Simulation summary

RuCoSi4 (space group P4/mmm); MACE-MPA-0 (machine-learned potential); bulk modulus B0 166 GPa
Ti8Si5Ge3 (space group C2/m), biaxially strained by -3% in the (100) plane; optB88-vdW; average volume per atom 15.3 A^3/atom
C16 Zr2Ni (space group I4/mcm); BLYP; computed band-gap energy 0.00 eV [experiment: band gap 0 eV (a metal, no gap)]
WMoTe4 (space group P-6m2); rev-vdW-DF2; formation energy -0.12 eV/atom
NbWTi2O8 (space group Imm2), +2% [010] uniaxial strain; PBE; N(E) within ~0.4 eV of EF 0.576 states/eV per atom; strain energy Es 4.789 meV per atom; applied uniaxial stress (σ > 0 for tension) 6.968 GPa
Nb2TiN3 (space group I4/mmm); PBEsol; average volume per atom 10.1 A^3/atom
WMoO6 (space group P4mm); PBEsol0; computed smallest direct gap 1.859 eV
B2NP (space group P3m1); PBEsol; formation energy -0.34 eV/atom
CaCu5-type lanthanum pentanickel, biaxially strained by +0.5% in the (0001) plane; LDA; net spin moment 0.20 Bohr magnetons per atom
CdScInO4 (space group R3m), +1.5% [0001] uniaxial strain; PBE; average lateral strain -0.379 %
W2MoSi6 (space group C222); PBE; a 4.613 Å; b lattice parameter 7.998 Å; c lattice constant 6.632 Å; density 8.580 g/cm3; mean nearest-neighbor separation 2.572 Å; distance from tungsten to the closest atom in its first coordination shell 2.587 Å
GaAl3O6 (space group R3); PBEsol; harmonic mean of the directional hole effective masses 1.756 mₑ
NbTi3Si4 (space group Pmmm); PET-MAD-S 1.6 (machine-learned potential); lowest zone-centre optic mode frequency (negative when imaginary) -68.96 cm^-1
WVS2Se2 (space group P3m1), +1.2% biaxial strain in the (0001) plane; rev-vdW-DF2; net spin moment 0.13 Bohr magnetons per atom
IrCu3 (space group Fm-3m), on the lattice of CoCu3; PET-OMat-S (machine-learned potential); lowest zone-centre optic mode frequency (negative when imaginary) 179.7 cm^-1
HfN (hafnium(III) nitride) (space group P63/mmc); PET-MAD-S 1.6 (machine-learned potential); formation energy -1.90 eV/atom [experiment: HfN (cubic, Fm-3m): formation enthalpy -88.24 kcal/mol, or -1.913 eV/atom]
Ca3In2P4 (space group Pnnm); SevenNet-0 (machine-learned potential); formation energy -0.83 eV/atom
Sc3BSn (space group Pm-3m), -2% [111] uniaxial strain; PBE; lowest zone-centre optic mode frequency (negative when imaginary) 122.6 cm^-1
Ta5NbC6 (space group Pmmm); PBEsol; a 3.139 Å; b lattice parameter 4.443 Å; c lattice constant 9.419 Å; density 13.52 g/cm3; mean nearest-neighbor separation 2.215 Å; distance from tantalum to the closest atom in its first coordination shell 2.210 Å
Ta5WC6 (space group C2/m); PBEsol; computed band-gap energy 0.00 eV
SiGeN2O (space group Cc), -1% [100] uniaxial strain; PBE; computed smallest direct gap 3.741 eV
BN (space group Fmm2), -1.2% biaxial strain in the (010) plane; HSE06@PBE; computed smallest direct gap 5.998 eV [experiment: BN (hexagonal (h-BN), P63/mmc): smallest direct gap 6.45 eV (film, doped, 300 K, photocurrent excitation spectroscopy)]
η-AuSn4 (space group Ccce), +0.75% biaxial strain in the (010) plane; PBEsol; average volume per atom 25.0 A^3/atom [experiment: unstrained AuSn4 (Aea2): volume 24.84 Å³/atom (diffraction)]
SrNbO2Se (space group P4/mmm); LDA; a 4.043 Å; c lattice constant 5.115 Å; density 5.789 g/cm3; mean nearest-neighbor separation 2.296 Å